Calculated properties

[PBEsol] Co4Au (space group #87), magnetic ordering: ferromagnetic: magnetic moment per atom = 1.3 μB/atom
[HSE06] SrAg2GeS3Se (space group #1): cell length a = 6.251 Å, cell parameter along the b axis = 6.277 Å, lattice constant c = 6.266 Å, D_calc = 4.838 g/cm^3, average nearest-neighbor distance ⟨dNN⟩ = 2.421 Å
[r2SCAN+rVV10] Ta (space group #229), [001]–[110] shear strain: +1.12%: electronic density of states near the Fermi level (within about 0.2 eV) = 1.275 states/eV per atom, mean Fermi speed = 6.146 10⁵ m/s, E_strained − E_unstrained = 0.512 meV/atom, σ_shear = 0.805 GPa
[MN15-L] HfTi2C2 (space group #156), under 10 GPa pressure: electronic density of states near the Fermi level (within about 0.2 eV) = 0.297 states/eV per atom
[PET-OMat-S (machine-learned potential)] ilmenite-type CaSnO3, [0001]–[1-100] shear strain: +2.25%: E_strained − E_unstrained = 1.088 meV/atom, σ_shear = 1.123 GPa
[PBEsol] Y3Ni2Zn3 (space group #189): volume = 19 Å³ per atom
[HSE06] BaSrCaFeO6 (space group #131): electronic density of states near the Fermi level (within about 0.4 eV) = 0.241 states/eV per atom, DOS spin polarization near EF = -99.38 %, largest atomic spin magnetic moment = 2.615 Bohr magnetons
[WC] Ag2HgSnS3Se (space group #1): calculated band gap Eg = 0.0 eV
[HSE06] Cd5Hg2STe6 (space group #8), (001) plane strained biaxially by -2.4%: d_max from Te to its first coordination shell = 2.851 Å, strain perpendicular to the (001) plane = 2.781 %
[LDA] Pd4In3Sn2Sb (space group #156), constrained to the Au4In3Sn2Sb lattice: electronic density of states near the Fermi level (within about 0.2 eV) = 0.422 states/eV per atom
[r2SCAN] SrCa2CuSi2O8 (space group #164): R at 589 nm = 9.857 %, refractive index at 589 nm = 1.906, extinction coefficient at 589 nm = 0.111, refractive index at 193 nm = 2.237, extinction coefficient at 193 nm = 0.122
[r2SCAN] Sc3Hf2TaRu6 (space group #65): heat of formation = -0.8 eV/atom
[AM05] Na2SiMoN4 (space group I-4) (remark: doubtful): harmonic mean of the directional hole effective masses = 1.593 m_e
[r2SCAN] La4RhAg2In (space group R-3m), +1% biaxial strain in the (0001) plane: electronic density of states near the Fermi level (within about 0.2 eV) = 0.683 states/eV per atom, E_strained − E_unstrained = 1.520 meV/atom, half-trace of the in-plane stress tensor (compression negative) = 0.910 GPa
[PBEsol] CuInTe2 (space group R3m): electronic density of states near the Fermi level (within about 0.2 eV) = 0.135 states/eV per atom, Voigt–Reuss–Hill shear modulus = 17.68 GPa, polycrystalline Young's modulus (Hill) = 47.37 GPa, E − E(I-42d) = 43.37 meV/atom, ν (Hill average) = 0.340, vL (polycrystal) = 3.454 km s⁻¹ [experiment: CuInTe2 (I-42d): longitudinal speed of sound 3.516 km/s (polycrystal, 295 K, ultrasonic pulse-echo); CuInTe2 (chalcopyrite, I-42d): Young's modulus 64 GPa (ultrasound); CuInTe2 (I-42d): Poisson's ratio 0.313]
[MACE-MPA-0 (machine-learned potential)] Cs2PdTe2 (space group Immm): heat of formation = -0.8 eV/atom